| Formula | Space group | System | Functional | Remark | Result | expt. |
|---|---|---|---|---|---|---|
| pyrochlore Lu2V2O7 | Fd-3m | at 6 GPa | MACE-MPA-0 (machine-learned potential) | without LO-TO splitting | highest Γ-point phonon frequency 677 1/cm | - |
| Pt$_3$V$_2$ | I4/mmm | - | GGA-PBEsol | - | elastic constant C$_{33}$ 439.8 GPa; elastic constant C$_{44}$ 139.1 GPa; ν$_H$ 0.282; longitudinal sound speed in the polycrystalline material 5.270 km s⁻¹; transverse wave speed c$_T$ in a polycrystalline solid 2.904 km s⁻¹; Debye temperature from elastic wave velocities 399.6 K | - |
| Zr$_3$Sc | P4/mmm | - | GGA-PBEsol | - | elastic constant C$_{13}$ 71.54 GPa; elastic constant C$_{33}$ 98.32 GPa; elastic constant C$_{44}$ 43.93 GPa; Drude ħω_p (rms average over x, y and z) 4.238 eV; in-plane Drude plasma frequency 4.366 eV; free-carrier plasma energy in the c direction 3.971 eV | - |
| AgCuBa$_2$N | P4/mmm | - | GGA-PBEsol | - | calculated bandgap energy 0.00 eV | - |
| Cu$_4$RhTa | F$\bar{4}$3m | - | BLYP | - | calculated bandgap energy 0.00 eV | - |
| Au$_2$NaKSe$_2$ | Amm2 | - | HSE06 | - | volume 29.7 Å³/atom | - |
| Cd4SeS2Te | Cm | - | GGA-PBEsol | - | maximum zone-centre vibrational frequency of the computational cell 260.9 1/cm | - |
| SnRhBaGe$_2$ | I4mm | constrained to the BaNiSnGe$_2$ lattice | r2SCAN+SOC | - | D(E) averaged from about 0.2 eV below to about 0.2 eV above E$_F$ 0.337 states/eV per atom | - |
| Pd$_2$TiHf$_3$ | P4mm | under biaxial strain of -0.8% in the (001) plane | LDA | - | volume 17.4 Å³/atom | - |
| In3GaP3Sb | R3m | +1.5% uniaxial strain along [1-100] | r²SCAN | - | unit cell dimension a 4.260 angstrom; c-axis length 41.15 angstrom; D$_{calc}$ 4.893 g/cm^3; average nearest-neighbour interatomic distance 2.520 angstrom; minimum first-shell coordination distance d$_{min}$ of Sb 2.615 angstrom; longest Sb bond length in the first coordination shell 2.831 angstrom | - |
| SrGa$_2$S$_4$ (strontium thiogallate) | I422 | - | LDA | - | maximum zone-centre vibrational frequency of the computational cell 412.2 1/cm | - |
| NaLuO2 | P63/mmc | - | N12 | - | calculated direct band gap 3.960 eV | - |
| Sn$_2$AgPd$_2$ | P3m1 | - | GGA-PBEsol | - | electron-phonon resistivity at 300 K 17.6 micro-ohm cm | - |
| AlInCu$_2$O$_4$ | P2/m | - | WC | - | calculated bandgap energy 1.07 eV | - |
| Ga$_3$Cu$_2$ | P$\bar{3}$m1 | +2.25% axial strain along [0001] at fixed cross-section | MGGAC | - | D(E) averaged from about 0.2 eV below to about 0.2 eV above E$_F$ 0.346 states/eV per atom | - |
| Al$_3$Ru$_4$W | Pmmm | - | LDA | - | calculated bandgap energy 0.00 eV | - |
| Li$_3$PSe$_4$ (lithium tetraselenophosphate) | I$\bar{4}$2m | - | r²SCAN | doubtful | m$_e$* 1.09 m_e | - |
| AuBa | P6$_3$/mmc | - | HSE03 | - | volume 35.7 Å³/atom | AuBa (Pnma): volume = 32.83 Å³/atom (diffraction) |
| Mg$_3$GeSe$_4$ | I$\bar{4}$2m | - | GGA-PBEsol | - | m$_e$* 0.51 m_e | - |
| RhNiBaP$_2$ | I$\bar{4}$m2 | - | PBEsol+DMFT | - | max. long-lived d moment (PM state) 0.106 μ_B; instantaneous d-shell moment (maximum over sites) 1.190 μ_B; quasi-particle mass in units of the bare band mass 1.163 | - |
| Al$_3$Ru | P$\bar{3}$m1 | - | WC | - | D(E) averaged from about 0.2 eV below to about 0.2 eV above E$_F$ 0.561 states/eV per atom | - |
| Ba4PtP | P2/m | -0.5% biaxial strain in the (010) plane | MACE-MPA-0 (machine-learned potential) | without LO-TO splitting | highest Γ-point phonon frequency 185 1/cm | - |
| Si2CSn | Fmm2 | +1.2% biaxial strain in the (001) plane | r²SCAN | - | longest Si bond length in the first coordination shell 1.926 angstrom; lattice strain perpendicular to the (001) planes -0.739 % | - |
| Si$_3$GeSn$_2$ | P3m1 | under biaxial strain of -2.25% in the (0001) plane | GGA-PBEsol | - | volume 24.2 Å³/atom | - |
| GaAl$_2$AsBi$_2$ | P3m1 | - | r²SCAN | - | wavenumber of the lowest-lying optical phonon at the Brillouin zone centre (negative if imaginary) 24.49 1/cm; average lattice thermal conductivity at 300 K 8.551 W/m·K; κ$_{lat}$ ⊥ c at 300 K 10.23 W/m·K; Tr(κ$_L$)/3 at 300 K with zero isotopic mass variance 8.577 W/m·K | - |
| MoWZrTa | F$\bar{4}$3m | - | PET-OMAD-S (machine-learned potential) | - | volume 17.1 Å³/atom | - |
| Ca2La2CuAgP4 | Cm | - | GGA-PBEsol | - | volume 23.6 Å³/atom | - |
| CsCl-type cobalt monosilicide | - | +4.5% [001]/[110] shear strain | r2SCAN+rVV10 | - | D(E) averaged from about 0.2 eV below to about 0.2 eV above E$_F$ 0.539 states/eV per atom; mean carrier speed at the Fermi energy 2.453 10⁵ m/s; spin polarization near E$_F$ -67.52 %; max. atomic spin moment m$_s$ 0.943 μ_B; strain energy 6.841 meV atom⁻¹; shear stress 4.759 GPa | - |
| KAuC2 | P42/mmc | -2.4% biaxial strain in the (001) plane | r2SCAN+rVV10 | - | strain energy 22.38 meV atom⁻¹; average in-plane normal stress (+ tensile, − compressive) -6.644 GPa | - |
| Mg2Cd2STe3 | Cm | -1.2% biaxial strain in the (001) plane | GGA-PBEsol | doubtful | static relative permittivity 9.4 | - |
| Co$_2$RuScC | P4/mmm | - | optB88-vdW | - | volume 11.9 Å³/atom | - |
| PdTiZr | P4/nmm | - | r2SCAN-L | - | D(E) averaged from about 0.2 eV below to about 0.2 eV above E$_F$ 0.878 states/eV per atom | - |